formula	symmetry	system	theory	remark	result	lab value
Rb2HfCl6 (rubidium hexachlorohafnate)	-	film with its surfaces parallel to the (10-11) planes, about 12 Å thick ({111} on the underlying cubic axes)	GGA-PBEsol	-	lattice constant a 7.140 Å; lattice constant b 7.140 Å; mean distance to the nearest neighbour 2.660 Å; height between the outermost atoms 8.632 Å	-
Pd10TaV	C2/m	-	SevenNet-0 (machine-learned potential)	-	shear modulus (Hill average) 43.68 GPa; Young's modulus (Hill average) 120.7 GPa; highest zone-centre vibration of the computed cell 203.1 cm⁻¹; energy of mixing from VPd5 and TaPd5 in the Cmmm structure -13.45 meV/atom; Poisson's ratio (Hill average) 0.382; longitudinal speed of sound in a polycrystal 4.421 km/s	-
AuSn3Te4	R3m	neutral vacant tellurium site (site 3 of 4), 32-atom cell, from the pure elements	GGA-PBEsol	-	defect formation energy 1.25 eV	-
K5AgO2Cl2	Cmmm	neutral K vacancy (14-fold site), 30-atom cell, from the pure elements	r²SCAN	-	defect formation energy 2.22 eV	-
(010) Ag2CrF8Ga surface	Cmmm	11.4 Å film	HSE	-	surface energy 0.07 J/m²	-
demicheleite-(Cl) (bismuth thiochloride)	Pnma	-	r²SCAN	-	calculated widest gap near the Fermi level 2.139 eV; calculated gap between filled and empty levels 2.139 eV	band gap 1.89 eV (SbSI type)
Hf2Zr2PtCu	Pm	-	GGA-PBEsol	-	density of states within about 0.4 eV of the Fermi level 0.689 states/eV per atom; energy of mixing from Hf4PtCu and Zr4PtCu in the Cmmm structure 2.257 meV/atom	-
Mo5S7SeTe2	Cm	-	SOGGA	doubtful: it includes the strain energy of another functional's geometry	energy of formation -0.81 eV per atom	-
Al2InMgSr	Imm2	neutral magnesium antisite on the aluminum site (8-fold site), 25-atom cell	GGA-PBEsol	-	density of states within about 0.4 eV of the Fermi level 0.318 states/eV per atom	-
Co4Pd3Ni3	P3m1	Zn substituting for Pd (site 3 of 3), 11.1% Zn	PBEsol+DMFT	-	largest lasting moment of a d shell in the paramagnet 1.387 μB; largest instantaneous moment of a d shell 1.811 μB	-
Sc3SiS2	C2/m	Ti substituting for Sc (site 1 of 2), 1 in 15	GGA-PBEsol	-	substitution energy 1.19 eV	-
PdRu4Ti5	P4/mmm	-	PET-OMat-S (machine-learned potential)	-	energy of formation -0.69 eV per atom	-
zircon-type scandium(III) phosphate	I4_1/amd	-	GGA-PBEsol	-	volume 10.5 Å³ per atom	volume 10.50 Å³/atom (diffraction)
TaTi4C5	I4/m	(001) surface, 4.3 Å film	HSE	-	work function 3.51 eV	-
(010) MgNiSi surface	Pnma	5.9 Å film	HSE12s	-	density of states within about 0.2 eV of the Fermi level 0.312 states/eV per atom	-
CsTlK2S2	Pmn21	-	TASK	-	calculated band gap 3.15 eV	-
MoSe8TaW2	P-6m2	neutral molybdenum antisite on the tungsten site, 36-atom cell, from the pure elements	HSE	doubtful: it includes the strain energy of another functional's geometry	defect formation energy -0.39 eV	-
(10-10) AgAl3Cu surface	P-3m1	11.0 Å film	BLYP	doubtful	density of states within about 0.2 eV of the Fermi level 0.398 states/eV per atom	-
ZrGeO4 (zirconium orthogermanate)	P2_1/c	-	r²SCAN	-	volume 11.0 Å³ per atom	ZrGeO4 (I41/a): volume 10.41 Å³/atom (diffraction)
Nb2GaC (niobium gallium carbide)	R-3m	indium at the gallium position, 1 in 7	r2SCAN+SOC	-	density of states within about 0.4 eV of the Fermi level 0.460 states/eV per atom	-
Rb2NaCrF6	Fm-3m	-	HISS	-	net moment 0.30 μB per atom	-
CuRuZn2	R-3m	-	GGA-PBEsol	-	elastic constant C33 299.3 GPa; elastic constant C44 56.45 GPa; Poisson's ratio (Hill average) 0.338; longitudinal speed of sound in a polycrystal 5.141 km/s; transverse speed of sound in a polycrystal 2.542 km/s; elastic Debye temperature 361.9 K	-
orthorhombic copper metagermanate	Pmma	ruthenium at the germanium position, 25% Ru	r2SCAN+rVV10	not the ground state	lattice constant b 2.955 Å; lattice constant c 4.827 Å; mean distance from the doped site to its 4 nearest neighbours 1.878 Å; change in volume per atom 0.177 %	-
CuHfSn	I4/mmm	bismuth at the tin position, 1 in 10	r2SCAN+rVV10	-	substitution energy 0.75 eV	-